Calculated properties

Compound; Space group; System; Method; Remark; Result; observed
SmNi₂Sb₂; P4/nmm, tetragonal; (201) surface plane, ISPIN = 1; r2SCAN+rVV10; -; surface energy per unit area 1.17 J m⁻²; -
orthorhombic barium digermanide; -; -; r2SCAN+rVV10; -; K_0 34 GPa; -
Pb₈Ti₈O₂₃; Pm, monoclinic; -; r²SCAN; -; "density 7.61 g cm⁻³; energy above the convex hull of competing phases 68 meV per atom; cohesive energy per atom 5.69 eV/atom"; -
Ti₂AgC; P6₃/mmc, hexagonal; -; r2SCAN, with independent particles; -; "optical constant k of the film at 193 nm 2.26; film refractive index at 193 nm 1.58"; -
Ba₅Bi₃O₁₁; Amm2, orthorhombic; -; r²SCAN; -; atomic volume 18.5 Å3/atom; -
NiPtSi₂; Pmc2₁, orthorhombic; (010) surface plane, ISPIN = 1; r²SCAN; -; surface energy per unit area 1.75 J m⁻²; -
Ta3Ni7; P-1; (10-1) surface, no spin; r2SCAN+rVV10; -; work function Φ 4.74 eV; -
Cu2Al2TeS3; C2; -; HSE06; -; "calculated minimum direct energy gap 2.44 eV; density 4.06 g cm⁻³; energy above the convex hull of competing phases 43 meV per atom"; -
La3Mn4Sn4; Immm; (011) surface; r²SCAN; -; surface energy per unit area 0.90 J m⁻²; -
Gd₃InN; Pm3̄m, cubic; -; Meep, on r2SCAN; -; "contrast for dense lines and spaces on the mask 94.4 %; mask-induced best-focus difference between two pitches 8.8 nm"; -
BaRhIn₃Sn; Pmma, orthorhombic; (012) surface plane; r²SCAN; -; surface energy per unit area 0.61 J m⁻²; -
Ti₄SiN₂; Cmcm, orthorhombic; -; r2SCAN, from the Fermi surface; -; mean plasma frequency 3.03 eV; -
Sc11Rh4In9; Cmmm; -; r2SCAN+rVV10; the magnetic order is undecided; "maximum local magnetic moment 0.29 μ_B; spontaneous magnetization 0.02 T; absolute spin polarisation at the Fermi level 1 %; energy gain of the FM state over the most stable alternative spin configuration 1 meV per magnetic atom"; -
Aurivillius-phase Bi₂W₂O₉; Pbcn, orthorhombic; -; r2SCANh, of the electrons alone, at long wavelengths; -; "birefringence Δn 0.109; n 2.295"; -
AgAl5S8; P-4; -; HSE06; -; calculated band gap 2.88 eV; -
MgAl₂GeN₄; I4̄2m, tetragonal; -; HSE06; -; "calculated minimum direct energy gap 4.71 eV; bandgap calculated with spin–orbit coupling (SOC) 4.70 eV"; -
hexagonal barium titanium selenide; -; -; G₀W₀@r2SCAN; -; "band narrowing at E_F from r2SCAN to G0W0 -20 %; occupied bandwidth from G₀W₀ on top of r²SCAN 5.46 eV; quasiparticle residue Z_F at the Fermi surface in G₀W₀ starting from r2SCAN 0.661"; -
NaHf3S6; C2/m; -; r2SCAN+rVV10; -; "modulus of elasticity in shear 27 GPa; modulus of elasticity 65 GPa"; -
HgCd₂Te₃; Cmc2₁, orthorhombic; (110) surface plane; r²SCAN; -; surface energy per unit area 0.17 J m⁻²; -
zeta-Ta4C3; R-3m; -; r²SCAN; -; atomic volume 12.3 Å3/atom; -
Co₃Ni₈; C2/m, monoclinic; -; r²SCAN; -; formation energy 0.00 eV/atom; -
lithium zirconium nitride; P3̄m1, trigonal; -; DD-r2SCANH with spin-orbit coupling; -; calculated band gap 3.05 eV; -
manganotapiolite (manganese tantalate); -; -; HSE06; -; calculated band gap 3.12 eV; -
Ho₄HfIr₅; P4/mmm, tetragonal; -; r²SCAN; -; "modulus of elasticity in shear 51 GPa; modulus of elasticity 139 GPa"; -
zabuyelite (Li2CO3); C2/c; -; optB86b-vdW; -; calculated band gap 5.08 eV; optical gap 7.5 eV (roughly, between 7.1 and 7.6 eV by the onset's assumed shape, at 295 K, by reflection electron energy loss spectroscopy)
KNaO; P4/nmm, tetragonal; temperature: 300, carriers: electrons, doping: 19; AMSET in r2SCAN; -; "μ_n at 300 K from AMSET 25 cm2/V·s; Seebeck coefficient calculated with AMSET at 300 K and an electron concentration of 10¹⁹ cm⁻³ -161 μV/K; n-type PF_max at 300 K calculated with AMSET 2.8 μW/(cm K²)"; -
MoNiB₂; Pnma, orthorhombic; spin-orbit: if heavy; isotropic Eliashberg theory in r2SCAN; -; isotropic Eliashberg T_c (r2SCAN, SOC-corrected where applicable) 0.0 K; -
HgCdBe₂S₄; I4̄2m, tetragonal; -; a fit to the RPA's screening (on r2SCAN's bands); -; range-separation parameter μ 1.28 Å⁻¹; -
Nb₁₁W₅; Pm3̄m, cubic; -; r²SCAN; -; magnetization M 0.00 μB per atom; -
Mg₂GaSbN₄; Pc, monoclinic; -; r2SCAN+rVV10; -; "density 4.80 g cm⁻³; energy above the convex hull of competing phases 7 meV per atom; cohesive energy per atom 4.21 eV/atom"; -
Cd₃O(OH)₄; P3̄m1, trigonal; -; r2SCAN, of the electrons alone, at long wavelengths; -; "birefringence Δn 0.200; n 1.917"; -
dizirconium silicide; I4/mcm, tetragonal; -; linear response in PBEsol; -; electron-phonon coupling parameter λ_el-ph 0.21; -